Ti3MoCo2 in P4/mmm
functional: GGA-PBEsol
calculated band gap: 0.00 eV

PbBiO2Cl in No. 63
functional: HSE
calculated band gap: 3.09 eV
measured: optical gap = 2.45 eV (at an unstated temperature, by diffuse reflectance, on a powder)

tialite (Al2TiO5), +2.4% [010] uniaxial strain
functional: HSE
calculated band gap: 4.76 eV

K2CdSnS4 in I-42m
functional: HSE
calculated band gap: 3.22 eV
measured: K2CdSnS4 (monoclinic): band gap = 2.2 eV

ordered Mo0.5W0.5N in No. 187
functional: PBEsol+DMFT
calculated band gap: 0.00 eV

HfS in I41md
functional: HISS
calculated band gap: 0.42 eV

LaYO3 in R-3
functional: WC
calculated band gap: 3.90 eV

ZnGeN2 in No. 194
functional: HSE
remark: doubtful
calculated band gap: 0.41 eV
measured: ZnGeN2 (Pna21): band gap = 3.4 eV (direct)

HgGaBr4 in No. 2, under 3 GPa pressure
functional: B1WC
calculated band gap: 3.35 eV

CdTe in No. 62
functional: WC
calculated band gap: 0.38 eV
measured: CdTe (zincblende, F-43m): band gap = 1.49 eV (298 K, direct)

chalcopyrite LiInS2 in No. 122
functional: MS2
calculated band gap: 2.68 eV
measured: LiInS2 (orthorhombic, Pna21): band gap = 3.57 eV

ilmenite CdSnO3 in R-3, -1.5% uniaxial strain along [11-20]
functional: GW (G0W0 from PBE)
calculated band gap: 2.34 eV
measured: unstrained CdSnO3 (ilmenite, R-3): band gap = 3.07 eV

TiSn3S3Se5 in No. 156, +1.6% [1-100] uniaxial strain
functional: HSE06+D3(BJ)
remark: doubtful: the cells may differ in a second way, such as a distortion that only some of them made, so their differences needn't come from the stated change
calculated band gap: 1.00 eV

rock-salt TiC in Fm-3m, +1% uniaxial strain along [111]
functional: HSE
calculated band gap: 0.00 eV

HfMoVN3 in No. 44
functional: TM
calculated band gap: 0.00 eV

Pt2NiRu5 in No. 139, fixed Co2NiRu5 cell
functional: r²SCAN+rVV10
calculated band gap: 0.00 eV

Zn2Pb2Bi3As in No. 5
functional: HSE
calculated band gap: 0.00 eV

In3Te4 in No. 166, -0.75% [1-100] uniaxial strain
functional: HISS+SOC
calculated band gap: 0.00 eV

GeC7 in No. 215
functional: HSE
calculated band gap: 3.48 eV

In3GaSe4 in R3m, +3% biaxial strain in the (0001) plane, other dimensions held
functional: HSE06+D3(BJ)
calculated band gap: 0.63 eV

In3GaAl2As6 in No. 25
functional: GW (G0W0 from r²SCAN)
calculated band gap: 1.27 eV

RbPbSbBr4Cl2 in No. 5
functional: DD-r²SCANH
calculated band gap: 4.66 eV

GeSi5C6 in No. 21, fixed SnSi5C6 cell
functional: r²SCAN
calculated band gap: 1.82 eV

Ba2Cu3AgO4 in No. 12, -1% [010] uniaxial strain
functional: GGA-PBEsol
calculated band gap: 1.49 eV

TiSi2O6 in No. 5
functional: HSE
calculated band gap: 6.10 eV

ScInAlN3 in No. 156, biaxially strained by +1% in the (0001) plane
functional: HSE
calculated band gap: 2.91 eV

Mg2GeSe4 in No. 227, under 1.5 GPa pressure
functional: r²SCAN+D3(BJ)-ATM
calculated band gap: 0.00 eV
measured: Mg2GeSe4 (orthorhombic, Pnma) at ambient pressure: band gap = 2.02 eV (single crystal)

LuSbSe in No. 139
functional: HSE
calculated band gap: 0.00 eV

CoCu2Pd2 in No. 156, under 16 GPa pressure
functional: HISS
calculated band gap: 0.00 eV

Zr3Te in No. 123
functional: r²SCAN+rVV10
calculated band gap: 0.00 eV

BaSrZnGe in No. 38
functional: GGA-PBEsol
calculated band gap: 0.00 eV

BaLa2ZnTe5 in No. 140
functional: r²SCAN+D4
calculated band gap: 0.56 eV